Calculated properties

- C4H4Br2HgN2 in C2/c: r2SCAN+D3(BJ) V/N 14.2 Å³ per atom [lab value: volume = 14.99 Å³/atom (293 K, diffraction)]
- Ba$_2$PtCu in R3m, No. 160, -0.75% biaxial strain parallel to (0001): HSE06 hybrid DFT V/N 37.4 Å³ per atom
- Pb2TaO4 in I4/mmm: TM V/N 15.2 Å³ per atom
- Ru$_4$Cu in Immm, No. 71, +2.4% biaxial strain parallel to (001): PET-OMat-S (machine-learned potential) V/N 13.9 Å³ per atom
- hexagonal FeGe in P6/mmm, No. 191: DFT (PBEsol) V/N 13.8 Å³ per atom [lab value: FeGe (P213): volume = 12.89 Å³/atom (diffraction)]
- Ca$_3$Hg$_2$As$_4$ in C2/m, No. 12: PET-OMat-S (machine-learned potential) V/N 24.6 Å³ per atom
- Ag$_2$ZnBr$_4$ in Aem2, No. 39: DFT (PBEsol) V/N 28.2 Å³ per atom
- USn in Pm-3m: HSE06 hybrid DFT V/N 26.6 Å³ per atom
- KIrS$_2$ in R-3m, No. 166: MACE-MPA-0 (machine-learned potential) V/N 20.8 Å³ per atom
- VSn$_2$S$_4$Se$_2$ in Cm, No. 8, magnetic ordering: ferromagnetic: rVV10 V/N 23.6 Å³ per atom
- Ni$_5$PdGe$_3$ in Amm2, No. 38: DFT (PBEsol) V/N 12.2 Å³ per atom
- Ti$_3$Si$_5$Ge in C2, No. 5, -1.5% uniaxial deformation along [100]: DFT (PBEsol) V/N 13.9 Å³ per atom
- TlInSn$_2$Bi$_2$ in Cm, No. 8: PET-OMat-S (machine-learned potential) V/N 30.3 Å³ per atom
- P in R-3m: PET-OMAD-S+D3(BJ) (machine-learned potential) V/N 19.3 Å³ per atom [lab value: P (Cmce): volume = 19.03 Å³/atom (293 K, diffraction)]
- Mg$_2$Pb$_2$S$_3$Se in Cmm2, No. 35: GAM V/N 30.7 Å³ per atom
- Cs$_2$AuRhF$_6$ in Fm-3m, No. 225: PET-MAD-S 1.6 (machine-learned potential) V/N 17.6 Å³ per atom
- BaCrO4 in I41/a, at 10 GPa: HSE06 hybrid DFT V/N 14.0 Å³ per atom [lab value: BaCrO4 (Pnma) at ambient pressure: volume = 15.38 Å³/atom (diffraction)]
- TaVMoGa$_4$ in I-4m2, No. 119: r2SCAN meta-GGA V/N 15.1 Å³ per atom
- RhPd$_3$ in Pmmn, No. 59: DFT (PBEsol) V/N 14.4 Å³ per atom
- HgZnSe2 in Cm, +0.75% uniaxial strain along [11-20]: HSE06 hybrid DFT V/N 26.3 Å³ per atom
- cubic perovskite LaTiO$_3$: SevenNet-0 (machine-learned potential) V/N 12.4 Å³ per atom [lab value: volume = 12.05 Å³/atom (diffraction)]
- Nb$_2$WVO$_8$ in Cmmm, No. 65: HSE06 hybrid DFT (remark: not the ground state; doubtful) V/N 11.2 Å³ per atom
- UAgGa in P6$_3$/mmc, No. 194: r2SCAN meta-GGA V/N 19.8 Å³ per atom
- PdNi$_2$ in P-3m1, No. 164, -0.75% biaxial strain parallel to (0001): DFT (PBEsol) V/N 11.9 Å³ per atom
- Au2Cu3 in C2/m: DFT (PBEsol) V/N 13.8 Å³ per atom
- Ta$_5$Al in Cmmm, No. 65, +2.25% uniaxial deformation along [010]: r2SCAN meta-GGA V/N 17.8 Å³ per atom
- CaPbTi2O6 in Amm2: DFT (PBEsol) V/N 11.9 Å³ per atom
- C17H22B10 in P-1, at 0.5 GPa: r2SCAN+D3(BJ) V/N 8.7 Å³ per atom [lab value: C17H22B10 (P-1) at ambient pressure: volume = 9.63 Å³/atom (293 K, diffraction)]
- CsNa2AsSe4 in I-42m: DFT-LDA V/N 29.6 Å³ per atom
- C$_{10}$H$_{12}$P$_2$O$_4$ in P-1, No. 2: r2SCAN+D3(BJ)-ATM V/N 10.6 Å³ per atom
- Sr$_3$Ta$_2$TiO$_9$ in P-3m1, No. 164, -0.8% uniaxial deformation along [11-20]: mBEEF V/N 12.8 Å³ per atom
- SnGe$_4$Te$_5$ in Cm, No. 8, +1% uniaxial deformation along [100]: DFT (PBEsol) V/N 27.3 Å³ per atom